Li$_{2}$CaI$_{4}$ (space group #65) / r²SCAN / mean atomic volume: 33.5 Å³/atom
ordered Ba0.5Sr0.5Rh2GeAs (space group Amm2) / r²SCAN / mean atomic volume: 20.8 Å³/atom
In4Se3S (space group R3m), at 1 GPa / HSE06+D3(BJ) / mean atomic volume: 26.6 Å³/atom
Ti$_{2}$W$_{3}$N$_{5}$ (space group #187) / PET-MAD-S 1.6 (machine-learned potential) / mean atomic volume: 9.9 Å³/atom
Pb$_{7}$SnTe$_{8}$ (space group #225) / r²SCAN / mean atomic volume: 34.6 Å³/atom
Ti$_{3}$Ir$_{2}$Pt (space group #123), +2.4% biaxial strain in the (001) plane / r²SCAN / mean atomic volume: 15.3 Å³/atom
Ta$_{3}$Sb (space group #221) / PET-OMat-S (machine-learned potential) / mean atomic volume: 18.8 Å³/atom [measured: Ta3Sb (Pm-3n): volume 18.24 Å³/atom (diffraction)]
TiW (space group #11) / TM / mean atomic volume: 16.0 Å³/atom
Pb$_{2}$SnSSe$_{2}$ (space group #164) / HISS / mean atomic volume: 27.5 Å³/atom
CsRbLi$_{2}$Se$_{2}$ (space group #99) / r2SCAN+D3(BJ)-ATM / mean atomic volume: 27.3 Å³/atom
ZrSnS4 (space group P3m1), 2 + 2 superlattice / r2SCAN+D3(BJ) / mean atomic volume: 23.0 Å³/atom
TiRuRhAl (space group #44) / BEEF-vdW / mean atomic volume: 14.2 Å³/atom
InAl$_{2}$BAs$_{4}$ (space group #156) / GGA-PBEsol / mean atomic volume: 21.8 Å³/atom
Ta$_{4}$Mo (space group #12) / EAM (force field) / mean atomic volume: 17.5 Å³/atom
IrSn (space group #63) / HSE / mean atomic volume: 19.2 Å³/atom [measured: IrSn (P63/mmc): volume 19.05 Å³/atom (diffraction)]
BiVO$_{4}$ (space group #5) / HSE / mean atomic volume: 16.4 Å³/atom [measured: BiVO4 (Pbcn): volume 13.51 Å³/atom (diffraction)]